Computed values

With WC, we obtain for LiLaTe$_2$ (No. 166) a mean electron mass of 0.38 electron masses.
With SevenNet-0 (machine-learned potential), we obtain for an atomically thin sheet of ordered W$_{0.5}$Mo$_{0.5}$O$_3$ (-1% equibiaxial in-plane strain) an energy relative to the unstrained cell of 2.390 meV/atom and a mean in-plane stress, positive in tension of -2.151 N/m.
With GFN1-xTB (tight binding), we obtain for SiGe4C3 (I-42m) (+1.5% biaxial strain in the (100) plane) a volume of 15.3 Å³ per atom.
With r2SCAN, we obtain for SrPtF$_6$ (No. 225) a calculated smallest direct gap of 3.091 eV.
Calculations on Mn$_3$NiAl$_4$ (No. 47) with PBEsol yield a calculated band gap of 0.00 eV.
With r2SCAN, we obtain for Tl$_2$SCl$_4$Br$_2$ (No. 139) (remark: doubtful: two programs disagree under PBEsol) a hole mass (harmonic mean over directions) of 3.626 m_e.
With PET-OMat-S (machine-learned potential), we obtain for CuAgSn$_6$ (No. 148) a volume of 25.5 Å³ per atom.
Calculations on Cr$_3$Ni (No. 223) with MEAM (force field) yield a volume of 12.1 Å³ per atom.
With PBEsol, we obtain for MnRuIrGa (No. 160) an energy of formation of -0.30 eV per atom.
Calculations on Ta2TiBi (Cmcm) with PET-MAD-S 1.6 (machine-learned potential) yield a lowest optical phonon at the zone centre (negative if imaginary) of 40.11 cm⁻¹.
With LDA, we obtain for AmAs (No. 166) (remark: not the ground state) a density of states within about 0.4 eV of the Fermi level of 2.237 states/eV per atom and a largest spin moment on one atom of 6.012 μB.
Calculations on Na2ZnSiS4 (I-4) (at 2 GPa) with r2SCAN yield a calculated smallest direct gap of 3.966 eV.
With GW (G₀W₀@HSE06), we obtain for SbP$_3$Se$_6$ (No. 11) a calculated smallest direct gap of 0.881 eV.
With PBEsol, we obtain for Au$_3$Cu$_3$P$_2$S$_8$ (No. 1) a mean electron mass of 0.68 electron masses.
With PBEsol, we obtain for Zr2CrWTa4C8 (P-1) a net moment of 0.10 μB per atom.
With r2SCAN, we obtain for BaSrAl4O4Se4 (C222) a calculated band gap of 3.23 eV.
Calculations on Sc$_4$ZrFe$_5$ (No. 123) with MS-PBEl yield a net moment of 0.12 μB per atom.
Calculations on C54H58Si2 (P-1) with LDA (remark: doubtful: it includes the strain energy of another functional's geometry) yield an energy of formation of -0.06 eV per atom.
With PBEsol, we obtain for La2Rh4CoBi3 (P-4m2) an energy of formation of -0.38 eV per atom.
Calculations on Nb$_3$Au$_2$ (No. 139) (-1.5% uniaxial deformation along [001]) with WC yield a calculated band gap of 0.00 eV.
With HSE06, we obtain for Ni4Zn3 (I4/mmm) a calculated band gap of 0.00 eV.
Calculations on W (Im-3m) (-2.25% uniaxial strain along [111]) with PBEsol (remark: doubtful) yield an energy relative to the unstrained cell of 12.04 meV/atom.
With EAM (force field), we obtain for Zr$_2$Co$_2$Ni (No. 71) (+1.6% (001) biaxial strain) an energy relative to the unstrained cell of 4.888 meV/atom and a mean in-plane stress, positive in tension of 3.143 GPa.
Calculations on RbUF6 (R-3) with HSE06 yield a largest spin moment on one atom of 1.075 μB.
Calculations on Rb3TaSeTe3 (R3m) with HSE06 yield a calculated band gap of 2.23 eV.
With optB86b-vdW, we obtain for ordered In$_{0.625}$Ga$_{0.375}$Bi (No. 12) a calculated band gap of 0.00 eV.
Calculations on Al3O (P6322) with MS0 yield an energy of formation of -0.64 eV per atom.
Calculations on gamma-MoNi$_3$ (+1.6% (001) biaxial strain) with HSEsol yield a density of states within about 0.2 eV of the Fermi level of 0.448 states/eV per atom, an energy relative to the unstrained cell of 7.875 meV/atom and a mean in-plane stress, positive in tension of 7.200 GPa.
Measurements on C3H6NSb (C2/c) at ambient pressure find a volume of 12.48 Å³/atom (173 K, diffraction). With rVV10, we obtain for C$_3$H$_6$NSb (No. 15) (at 3 GPa) a volume of 10.1 Å³ per atom.
With PBEsol+DMFT, we obtain for HfMn$_2$Ni$_9$ (No. 123) a calculated band gap of 0.00 eV.
Calculations on Mg$_3$InN$_3$ (No. 194) with PBEsol yield a volume of 14.5 Å³ per atom.
Calculations on CaNiO$_2$ (No. 123) (at 12 GPa) with PBEsol+DMFT yield a calculated band gap of 0.00 eV.